sulphur (S) in P4$_2$/mnm, #136
functional: rev-vdW-DF2
remark: doubtful: the k-mesh, or the interpolation on it, may be too coarse
mean atomic volume: 22.6 Å³/atom
experiment: S (Fddd): volume 26.15 Å³/atom (293 K, diffraction)

C$_4$H$_6$N$_2$Te$_2$Ge in Pmmn, #59, pressure: 1 GPa
functional: HSE06+D3
a-axis length: 7.792 Å
b-axis length: 10.62 Å
length of lattice vector c: 5.570 Å
density: 2.953 g/cm³
average distance from each atom to its closest neighbor: 1.278 Å

NbCr$_5$ in Cmmm, #65
functional: DFT-r2SCAN
remark: doubtful: a missing or small moment may come from starting with too little spin, or none
formation enthalpy: 0.32 eV atom⁻¹

MnFeRhGe in F-43m, -2.4% biaxial strain in the (111) plane
functional: DFT (LDA)
element-resolved orbital moment for the most magnetic element: 0.037 Bohr magnetons

PuTl$_3$ in Pm-3m, #221, biaxially strained by +3% in the (111) plane
functional: DFT-PBEsol
remark: doubtful
E$_{strained}$ − E$_{unstrained}$: 15.10 meV atom⁻¹

CdZnCr$_3$O$_8$ in P6$_3$mc, #186
functional: DFT-r2SCAN
max. atomic spin moment m$_s$: 2.260 Bohr magnetons

Co5Al in P4/mmm
functional: DFT-PBEsol
remark: without LO-TO splitting
highest-frequency Γ mode without LO–TO splitting: 332 cm⁻¹

NiAs-type niobium monosulfide in P6$_3$/mmc, #194, +1.5% axial strain in the [1-100] direction
functional: PET-MAD-S 1.6 (machine-learned potential)
mean atomic volume: 15.8 Å³/atom
experiment: unstrained NbS (P63/mmc): volume 15.42 Å³/atom (diffraction)

wolframite indium niobate, biaxially strained by +1% in the (001) plane
functional: MGGAC
theoretical energy band gap: 4.02 eV

NiCuAl4 in C2/m
functional: DFT-PBEsol
mean atomic volume: 13.7 Å³/atom

CClAs in I4mm, #107
functional: rVV10
remark: without LO-TO splitting
highest-frequency Γ mode without LO–TO splitting: 1274 cm⁻¹

Mo$_3$Co$_2$Cu$_3$ in R32, #155, using the Mo$_3$Rh$_2$Cu$_3$ cell parameters
functional: DFT-PBEsol
shear sound speed (polycrystalline): 2.447 km/s
θ$_D$ from elastic constants: 342.3 K

Sc$_5$AsTe$_4$ in Immm, #71
functional: DFT-PBEsol
mean atomic volume: 23.5 Å³/atom

trigonal MnEu2H6 in P-3m1, using the Eu2MgH6 cell parameters
functional: LDA+U
total magnetic moment per atom: 1.67 μB per atom

CaSnF$_6$ in Fm-3m, #225
functional: DFT-HSE06
theoretical smallest direct gap: 8.005 eV

MgCdMo2O8 in P2
functional: DFT-r2SCAN
CBM effective mass: 1.77 m₀

LuHgSn$_2$ in P4/nmm, #129, using the LuGaSn$_2$ cell parameters
functional: HISS+SOC
theoretical energy band gap: 0.00 eV

high-temperature hexagonal barium monoaluminate
functional: DFT-HSE06
a-axis length: 5.209 Å
length of lattice vector c: 8.888 Å
density: 4.059 g/cm³
average distance from each atom to its closest neighbor: 1.909 Å
minimum distance from Ba to its nearest neighbors: 2.889 Å
largest Ba–ligand distance in the first coordination shell: 3.008 Å
experiment: a = 5.22, c = 8.78 Å (H2_8); BaAl2O4 (P63): density 3.99 g/cm³

SnSSe in I2$_1$2$_1$2$_1$, #24
functional: DFT-r2SCAN
direction-averaged hole mass m$_h$ (harmonic mean): 0.599 m₀

Co2AuCu2In in P3m1
functional: DFT-PBEsol
total magnetic moment per atom: 0.36 μB per atom

Ga3In3As4Sb2 in P3m1
functional: PET-OMAD-S (machine-learned potential)
formation enthalpy: -0.14 eV atom⁻¹

Ca$_2$ScCu$_4$Ge$_3$ in P-4m2, #115
functional: AM05
density of states N(E) averaged over approximately E$_F$ ± 0.2 eV: 0.418 states/eV per atom

RuAsS in P21
functional: PET-OMat-S (machine-learned potential)
lowest q = 0 optical phonon frequency ν$_{opt}$ (minus sign if imaginary): 131.2 cm⁻¹

CGe13Si2 in P3m1
functional: DFT-PBEsol
mean atomic volume: 21.2 Å³/atom